Computed values

GFN1-xTB (tight binding) predicts that NiNb2S5 (Cmcm) (remark: doubtful: it relaxed to a cell whose proportions differ from the given one's by over 8%) has an average volume per atom of 16.3 A^3/atom.
DFT (PBE) gives fluorite-type magnesium fluoride (uniaxially strained by -1% along [110]) an effective mass of electrons of 0.49 m₀.
DFT (PBEsol) predicts that K2VNbO6 (Pm) (remark: doubtful) has a mh* (harmonic average over directions) of 1.633 m₀.
MACE-MPA-0 (machine-learned potential) gives Ta6AlSiC4 (P-6m2) (remark: without LO-TO splitting) a highest optical phonon frequency at Γ of 579 1/cm.
As measured, unstrained SiO2 (P42/mnm) has a highest zone-centre phonon of 966.2 cm⁻¹ (Raman). RPBE gives high tridymite (silica) (uniaxially strained by -0.8% along [0001]) (remark: without LO-TO splitting) a highest optical phonon frequency at Γ of 1213 1/cm.
DFT (PBE) gives Sn3SiO8 (C2/m) (-1% biaxial strain in the (001) plane) a computed smallest valence-to-conduction band gap at the same k-point of 1.402 eV.
DFT (PBE) predicts that Hg2SSe (P3m1) (uniaxially strained by +1% along [0001]) has a computed energy gap of 0.00 eV.
DFT (PBEsol) gives BaSrHf2O6 (Fm-3m) an average volume per atom of 14.0 A^3/atom.
DFT (PBEsol) predicts that LaBiTi2O6 (P4/mmm) has a ρ of 7.403 g/cc, a nearest-neighbor distance averaged over all atoms of 2.115 Å, a lattice parameter along the a axis of 3.906 Å, a lattice parameter c of 7.933 Å and a ⟨d⟩ from the Ti site to its 6 NNs of 1.966 Å.
rev-vdW-DF2 predicts that ScGe2SbTe5 (P3m1) (+1% biaxial strain parallel to (0001)) has a strain perpendicular to the (0001) plane of -0.766 %.
HSEsol gives K2AgSbCl6 (Fm-3m) a computed energy gap of 2.05 eV.
LAK gives Li2MnN2 (P-3m1) (uniaxially strained by -1.5% along [1-100]) an average volume per atom of 8.4 A^3/atom.